Calculated properties

Compound, Space group, System, lab value, Method, Remark, Largest local magnetic moment (spin contribution) [μB]
Mn2SeTe, "P-6m2, no. 187", -, -, BLYP, -, 3.924
AuK4Mg2Ni6, "R-3m, no. 166", -, -, PBE, -, 0.220
CuMnO2, "P-1, no. 2", at 5 GPa, "CuMnO2 (triclinic low-temperature crednerite (C-1 setting), P-1) at ambient pressure: ordered moment 3.03 μB (for Mn, 4 K, neutron powder diffraction)", PBEsol, -, 3.413
FeKO6Zr2, "Amm2, no. 38", -, -, HSE06, not the ground state, 3.792